perovskite NaMgF3 (Pnma, #62) by LDA -> enthalpy of formation -3.46 eV/atom; vs experiment: formation enthalpy = -1702 kJ/mol (powder, 298 K, precipitation calorimetry)
cubic BaF2 (Fm-3m, #225) by B3LYP -> aggregate shear modulus 25.1 GPa, effective isotropic Young modulus Y 65.3 GPa, aggregate Poisson's ratio 0.302, second-order elastic constant C11 89.3 GPa, second-order elastic constant C12 38.0 GPa, second-order elastic constant C13 38.0 GPa; vs experiment: shear modulus = 25.1 GPa (fluorite), Young's modulus = 65.8 GPa, Poisson's ratio = 0.31 (cubic, 293 K, polycrystal average from single-crystal data), C11 = 90.1 GPa (fluorite, single crystal), C12 = 41.57 GPa (single crystal, 298 K)
PrAlO3 (R-3c) by PBE0 -> V/N 10.7 A^3/atom; vs experiment: volume = 10.78 Å³/atom (diffraction)
corundum-type V2O3 (R-3c, #167) by vdW-DF3-opt2 -> V/N 9.5 A^3/atom; vs experiment: volume = 9.91 Å³/atom (diffraction)
MgSiO3 ilmenite by revTPSS -> V/N 8.9 A^3/atom; vs experiment: volume = 8.75 Å³/atom (diffraction)
cubic diamond (C) by BEEF-vdW -> cell length a 3.570 Å; vs experiment: a = 3.57 Å (diamond)
monoclinic KZn4(BO3)3 (P2/c, #13), structure from r2SCAN relaxation by PBE0 -> calculated E_g 5.50 eV
tetragonal perovskite PbTiO3 by r2SCAN -> enthalpy of formation -2.54 eV/atom; vs experiment: formation enthalpy = -1198.7 kJ/mol (macedonite, 298.15 K)
trigonal Cs2HfF6 (P-3m1, #164) by LDA -> highest phonon frequency as q → 0 including the nonanalytic term 591 cm^-1
CsCl-type NH4Cl (P-43m, #215) by vdW-DF2 -> bulk modulus B_0 24 GPa; vs experiment: NH4Cl (solid, Pm-3m): bulk modulus = 18.2 GPa (single crystal, 300 K, from single-crystal elastic constants, cubic)
monoclinic BiCdO2Cl (P2_1/m, #11), r2SCAN+rVV10 optimized structure by DD-RSH-CAM with spin-orbit coupling -> calculated minimum direct band gap 5.04 eV
alpha-Cd3As2 (I4_1/acd, #142) by BLYP -> V/N 29.2 A^3/atom; vs experiment: volume = 25.36 Å³/atom (100 K, diffraction)